First-principles data

- HgCN2 (space group C2/m): SCAN+rVV10 volume per atom 13.9 A^3/atom; vs measured: HgCN2 (P21/c): volume = 15.25 Å³/atom (diffraction)
- VAg3Se4 (space group P-43m): AM05+U volume per atom 28.3 A^3/atom
- Cu3SbTe4 (space group I-42m): DFT-PBEsol volume per atom 27.2 A^3/atom
- wurtzite AlN: DFT-r2SCAN volume per atom 10.4 A^3/atom; vs measured: volume = 10.43 Å³/atom (diffraction)
- Al12AuPtSr2 (space group I4/mmm): PET-MAD-S 1.6 (machine-learned potential) volume per atom 20.2 A^3/atom
- HgAg2Br4 (space group Fmm2): PET-OMAD-S (machine-learned potential) volume per atom 31.0 A^3/atom
- Co2Rh (space group P4/nmm): DFT-PBEsol volume per atom 11.6 A^3/atom
- AgAu2RhSc4 (space group R-3m): SevenNet-0 (machine-learned potential) volume per atom 19.3 A^3/atom